Simulation summary

Bi2NbVO8 [I-4m2]; WC (remark: doubtful); electron band mass 2.16 m0
hexagonal ZnS(11-20), 5.8-Å-thick slab; HSE06@PBE; calculated band gap 3.84 eV; vs experimental value: bulk ZnS (2H, P63mc): band gap = 3.91 eV (2 K, gap at Gamma)
Sn2S3Se [Pmc21]; MACE-MPA-0+D3(BJ) (machine-learned potential); average volume per atom 22.9 Å³/atom
Zr2Ag [I4/mmm], (001) surface, 6.0 Å film; DFT (PBEsol); E_vac − EF 3.83 eV
AuIn2 [Fm-3m], (110) surface, 4.6 Å film; DFT (PBEsol) (remark: doubtful); E_vac − EF 4.24 eV
WMoO6 [P4mm], neutral W vacancy, under -1.6% of biaxial strain in the (001) plane, 32-atom cell; DFT (PBEsol); mean outward displacement of first-shell atoms from the defect site 0.074 Å; max. displacement of host atoms 0.450 Å
WMoN2(11-20) [P3m1], 7.3-Å-thick slab; DFT (PBE); surface formation energy 1.25 J/m^2
AsP, film with its surfaces parallel to the (11-20) planes, thickness ~9 Å, Si replacing the outermost As atoms; DFT (PBEsol); density of states within about 0.2 eV of the Fermi energy 0.530 states/eV per atom
NiCu5(100) [C2/m], 11.4-Å-thick slab; DFT (LDA); density of states within about 0.2 eV of the Fermi energy 0.441 states/eV per atom
InAs; WC; average volume per atom 28.7 Å³/atom; vs experimental value: volume = 27.79 Å³/atom (diffraction)
Pb2SSe(11-20) [R-3m], 8.5-Å-thick slab; DFT (LDA) (remark: doubtful: it includes the strain energy of another functional's geometry); surface formation energy 0.45 J/m^2
TiAl [P-6m2], (11-20) surface, 4.3 Å film; DFT (PBE); density of states within about 0.2 eV of the Fermi energy 1.150 states/eV per atom